Calculated properties

Formula  Space group  Case  Functional  Cell volume per atom [Å3/atom]  measured
4H-ZnS  -  -3% axial strain in the [1-100] direction  PET-MAD-S 1.6 (machine-learned potential)  19.3  unstrained ZnS (4-layer polytype, P63mc): volume 19.81 Å³/atom (diffraction)
ullmannite-type IrBiS  -  -3.6% axial strain in the [001] direction  PET-OMat-S (machine-learned potential)  19.6  -
Au<sub>3</sub>Ag<sub>4</sub>Cu<sub>2</sub>In<sub>3</sub>  P3m1, No. 156  -  PBEsol  17.3  -
Zn<sub>3</sub>CuS<sub>4</sub>  P-43m, No. 215  -  SevenNet-0 (machine-learned potential)  19.8  -
Mg<sub>2</sub>HgZnS<sub>4</sub>  Cm, No. 8  -1.5% isotropic strain within the (010) plane  PBEsol+D3(BJ)  21.4  -
CsMg2Cu2As3  Pmmm  at 1.5 GPa  r2SCAN  22.6  -
YbNi<sub>2</sub>As<sub>2</sub>  I4/mmm, No. 139  +2% isotropic strain within the (100) plane  HSE06  16.5  -
NbWMo  C2/m, No. 12  under an applied pressure of 8 GPa  PBEsol  15.6  -